Computed values

orthorhombic tungsten molybdenum sulfide (WMoS<sub>4</sub>) (space group Pmma, #51); rev-vdW-DF2; cell volume per atom: 18.1 Å^3/atom
tetragonal zirconium titanium nitride (ZrTi<sub>4</sub>N<sub>5</sub>) (space group I4/m, #87); PET-OMAD-S (machine-learned potential); c<sub>44</sub>: 109.4 GPa; ν<sub>VRH</sub>: 0.256; polycrystalline P-wave velocity: 8.646 km/s; v<sub>t</sub> (polycrystal): 4.950 km/s; Debye temperature from elastic wave velocities: 763.9 K
orthorhombic yttrium scandium nitride (YSc<sub>2</sub>N<sub>3</sub>) (space group Pmmm, #47), Mg-for-Y substitution, site fraction 1/4; SevenNet-0 (machine-learned potential); substitution energy E<sub>sub</sub>: 2.02 eV
orthorhombic magnesium zinc fluoride (MgZn<sub>3</sub>F<sub>8</sub>) (space group Immm, #71); vdW-DF-cx (remark: doubtful: it includes the strain energy of another functional's geometry); mixing enthalpy with respect to P42/mnm MgF<sub>2</sub> and P42/mnm ZnF<sub>2</sub>: 1.350 meV/atom
monoclinic BiSb<sub>3</sub>Se<sub>2</sub>Te<sub>4</sub> (space group Cm, #8), neutral Sb vacancy (site 1 of 3), 30 atoms per supercell; PBE+D3 (remark: doubtful); total spin magnetic moment of the cell: 0.000 μ_B; maximum local spin moment: 0.000 μ_B
(11-20)-oriented trigonal strontium disilicide surface (space group P-3m1, #164), film 4.0 angstroms in thickness; DFT-PBEsol; avg. NN distance r<sub>NN</sub>: 2.663 Å; extent of the slab's atomic coordinates along the surface normal: 2.046 Å; shortest interatomic contact: 2.299 Å
monoclinic magnesium zinc oxide (MgZn<sub>2</sub>O<sub>3</sub>) (space group Cm, #8), neutral Mg antisite on the Zn site (site 3 of 4), 36 atoms per supercell; DFT-PBE; mean radial displacement of the defect's first coordination shell (positive outward): -0.021 Å; largest displacement of a host atom: 0.036 Å
triclinic TiZrSi<sub>2</sub>N<sub>4</sub>O<sub>2</sub> (space group P1, #1); DFT-PBEsol; B<sub>0</sub>: 111 GPa
tetragonal Ge<sub>2</sub>SiN<sub>4</sub> (space group I-42d, #122), neutral N vacancy, 28 atoms per supercell; PBE+D3(BJ); total spin magnetic moment of the cell: 0.998 μ_B; maximum local spin moment: 0.417 μ_B
rhombohedral BiSbI<sub>6</sub> (space group R3, #146), atomically thin sheet, 1-layer slab; HSE06@PBE; computed band gap E<sub>g</sub>: 2.92 eV
Sc2CuGeN4 (space group P-6m2); DFT-PBE; computed band gap E<sub>g</sub>: 0.00 eV
B1 hafnium nitride; PET-OMat-S (machine-learned potential); cell volume per atom: 11.6 Å^3/atom [lab value: volume 11.53 Å³/atom (diffraction)]